ordered Cd0.5Hg0.5S0.25Se0.25Te0.5 (Pmm2) by PET-OMat-S (machine-learned potential) -> bulk modulus 39 GPa
RhCuAl (P3m1), at p = 9 GPa by r²SCAN -> lattice constant a 2.718 Å, lattice constant c 5.972 Å, density 8.408 g/cm³, mean distance to the nearest neighbour 2.490 Å
As2S3, freestanding sheet by PBEsol -> theoretical smallest direct gap 2.230 eV
Y3C2Br (P-3m1) by HSE06@PBE -> theoretical band gap 0.85 eV
LaNi2Zn (P63/mmc), (0001) in-plane biaxial strain of +2.4% by PBE -> density of states within about 0.4 eV of the Fermi level 0.631 states/eV per atom
FeSi-type RuSi by CHGNet 0.3.0+D3(BJ) (machine-learned potential) -> volume 12.6 Å³/atom
HfO2 (P42/nmc), -1.6% uniaxial deformation along [100] by MACE-MPA-0 (machine-learned potential) -> volume 11.2 Å³/atom; vs experiment: unstrained HfO2 (P21/c): volume = 11.53 Å³/atom (diffraction)
InGaS3 (C2/m), (100) in-plane biaxial strain of +1% by PBE0@PBE -> theoretical smallest direct gap 2.222 eV; vs experiment: unstrained InGaS3 (P61): band gap = 2.73 eV (imaging spectroscopic ellipsometry)
NbZrCN (P4/mmm) by r²SCAN -> density of states at the Fermi level 0.340 states/eV per atom, mean Fermi velocity 8.162 10⁵ m/s
Co3NiSi8 (Cmmm), +4.5% uniaxial strain along [100] by GFN1-xTB (tight binding) -> energy relative to the unstrained cell 10.36 meV/atom, uniaxial stress, positive in tension 5.408 GPa
K4HgCS (R3m), -2% biaxial strain in the (0001) plane by PBEsol -> strain normal to the (0001) plane 0.931 %
Cu2ZnSnO4 (P-3m1), at p = 8 GPa by PBEsol -> theoretical band gap 0.00 eV
FeCoNi (Imm2), on the lattice of FeCoPt by WC -> density of states within about 0.2 eV of the Fermi level 1.376 states/eV per atom, mean Fermi velocity 2.156 10⁵ m/s, spin polarisation near the Fermi level -75.00 %, largest spin moment on one atom 2.766 μB
ordered TiGaSn0.5Ge0.5 (P4mm), +1% uniaxial deformation along [110] by PBEsol -> lattice constant a 4.054 Å, lattice constant c 6.463 Å, density 6.667 g/cm³, mean distance to the nearest neighbour 2.647 Å, shortest distance from Ti to its first shell of neighbours 2.730 Å, longest distance from Ti to its first shell of neighbours 2.882 Å
Ti3Al5 (Pmmm), -1% uniaxial strain along [100] by EAM (force field) -> volume 16.6 Å³/atom
ordered RbSn0.5Ge0.5I3 (P4/mmm) by PBEsol+D3 -> volume 42.4 Å³/atom
ScBa2Cu3O7 (Pmmm) by rev-vdW-DF2 (remark: doubtful) -> density of states within about 0.4 eV of the Fermi level 0.246 states/eV per atom
SiGe (R3m), -0.5% biaxial strain in the (0001) plane by PBE0 -> theoretical band gap 1.64 eV; vs experiment: Si0.5Ge0.5 (alloy, amorphous): optical gap = 1.45 eV (film, hydrogenated a-Si,Ge:H, about 50 at.% Ge, glow discharge, Tauc plot)
alpha-quartz GeO2 (P3121) by rigid-ion Morse (force field) -> elastic constant C44 19.77 GPa, Poisson's ratio (Hill average) -0.145, longitudinal speed of sound in a polycrystal 3.307 km/s, transverse speed of sound in a polycrystal 2.482 km/s, elastic Debye temperature 310.9 K; vs experiment: C44 = 38.6 GPa (single crystal, Brillouin scattering), longitudinal speed of sound = 4.1 km/s (α-quartz, polycrystal), transverse speed of sound = 2.55 km/s (α-quartz, polycrystal); GeO2 (amorphous, vitreous): Poisson's ratio = 0.19 (77 K); GeO2 (tetragonal, P42/mnm): Debye temperature = 870 K
MgTiO3 (P4mm), at p = 10 GPa by r²SCAN -> change in volume -10.14 %
Ta2O5 (Cmmm), +1.5% uniaxial deformation along [001] by PBE -> theoretical band gap 2.15 eV; vs experiment: unstrained Ta2O5 (phase not stated): band gap = 3.9 eV
Al6N5P (P3m1) by PBE+D3(BJ) -> volume 11.6 Å³/atom
vacancy-ordered double perovskite Cs2SnCl6, (001) in-plane biaxial strain of -1.5% by PET-MAD-S 1.6 (machine-learned potential) -> volume 31.4 Å³/atom; vs experiment: unstrained Cs2SnCl6 (Fm-3m): volume = 30.78 Å³/atom (diffraction)
LaInNi2O6 (R3) by PBEsol -> density 7.255 g/cm³, mean distance to the nearest neighbour 1.986 Å, lattice constant a 5.313 Å, lattice constant c 13.12 Å, mean distance from the La site to its 6 nearest neighbours 2.491 Å